Computed values

Calculations on Li3TaO4 (#121) with AM05 (remark: without LO-TO splitting) yield a highest optical phonon frequency at Γ of 829 cm-1.

With r²SCAN, we obtain for MoIr2Al (#123) a formation energy from the elements of -0.7 eV/atom.

Calculations on VMo (#227) with HSE (remark: without LO-TO splitting) yield a highest optical phonon frequency at Γ of 311 cm-1.

Calculations on CuMn2InS4 (#121) with GGA-PBEsol yield a volume of 20 Å³/atom.

Calculations on SrYAgTe3 (#63) with r²SCAN yield a volume of 31 Å³/atom.

Calculations on Pd5Sn7 (#107) with SG4 yield a formation energy from the elements of -0.5 eV/atom.

Calculations on WO3 (#204) with GGA-PBEsol yield a volume of 14 Å³/atom. Experiment gives WO3 (P21/c) a volume of 13.22 Å³/atom (diffraction).

Calculations on V3Cu2 (#139) with r²SCAN yield a computed band-gap energy of 0.0 eV.

Calculations on K2Na2SeTe (#99) with TASK (remark: doubtful) yield a directional harmonic mean hole mass ⟨1/m_h*⟩⁻¹ of 1.231 m₀.

Calculations on Cu5Al3 (Cmmm) (on the lattice of Ag5Al3) with rVV10 yield an electronic DOS in a window of about ±0.2 eV centered on the Fermi energy of 0.285 states/eV per atom.

With PET-OMAD-S (machine-learned potential), we obtain for HfZr2GeC4 (#156) an elastic stiffness constant C44 of 32.32 GPa, a Poisson's ratio ν_H in the Hill approximation of 0.371, a polycrystalline longitudinal sound velocity of 5.542 km s⁻¹, a transverse wave speed c_T in a polycrystalline solid of 2.509 km s⁻¹ and an elastic-constant Debye temperature T_D of 341.2 K.

With GGA-PBEsol, we obtain for CePt5 (#191) a spin polarisation near the Fermi level of 43.61 % and a highest spin moment of any atom of 0.391 μ_B.

Calculations on LiAgO2 (#53) with GGA-PBEsol yield a ρ_calc of 5.331 g/cm³, an average nearest-neighbour interatomic distance of 1.993 Å, an a-axis lattice constant of 5.339 Å, a cell parameter along the b axis of 4.702 Å, a c-axis length of 3.643 Å and a ⟨d_NN⟩ (Li site, 4-fold coordination) of 2.010 Å.

With r²SCAN, we obtain for SrZn2Bi2 (#164) (remark: without LO-TO splitting) a highest optical phonon frequency at Γ of 142 cm-1.

Calculations on Li3ReO4 (#121) with LDA yield a formation energy from the elements of -2.0 eV/atom.

Calculations on CuZn2AlTe4 (I-42m) with GGA-PBEsol yield a directional harmonic mean hole mass ⟨1/m_h*⟩⁻¹ of 0.237 m₀, an arithmetic mean of the Voigt and Reuss shear moduli of 24.93 GPa, an aggregate Young's modulus Y (VRH) of 64.79 GPa, an elastic stiffness constant C11 of 75.45 GPa and an elastic stiffness constant C12 of 42.84 GPa.

With HSE, we obtain for InGa2P3 (#36) a computed band-gap energy of 2.0 eV.

Calculations on In3Al3As2N3Sb (#8) with GGA-PBEsol yield an electronic DOS in a window of about ±0.4 eV centered on the Fermi energy of 0.120 states/eV per atom.

Calculations on MgZnLa4N4 (#65) with GGA-PBEsol yield a bulk modulus B of 101 GPa.

Calculations on Zr2TaNbGe2 (#71) with PET-OMat-S (machine-learned potential) yield an arithmetic mean of the Voigt and Reuss shear moduli of 63.25 GPa, an aggregate Young's modulus Y (VRH) of 165.9 GPa, a Poisson's ratio ν_H in the Hill approximation of 0.312, a polycrystalline longitudinal sound velocity of 5.112 km s⁻¹, a transverse wave speed c_T in a polycrystalline solid of 2.673 km s⁻¹ and an elastic-constant Debye temperature T_D of 334.8 K.

With r²SCAN, we obtain for K2Li2SnTe4 (Fmm2) (+1.2% biaxial strain in the (001) plane) a maximum first-shell Sn–neighbour separation r_max of 2.787 Å and an ε_zz (z normal to the (001) plane) of -0.378 %.

Calculations on CaAgGe (P63/mmc) with r²SCAN+SOC (remark: doubtful) yield an electronic DOS in a window of about ±0.2 eV centered on the Fermi energy of 0.502 states/eV per atom.

With GGA-PBEsol, we obtain for TiSiC2 (P-4m2) an elastic stiffness constant C33 of 307.3 GPa, an elastic stiffness constant C44 of 64.96 GPa, a Poisson's ratio ν_H in the Hill approximation of 0.332, a polycrystalline longitudinal sound velocity of 8.996 km s⁻¹, a transverse wave speed c_T in a polycrystalline solid of 4.508 km s⁻¹ and an elastic-constant Debye temperature T_D of 665.2 K.

With HSE, we obtain for Co2SnPb3 (Fmm2) a formation energy from the elements of 0.5 eV/atom.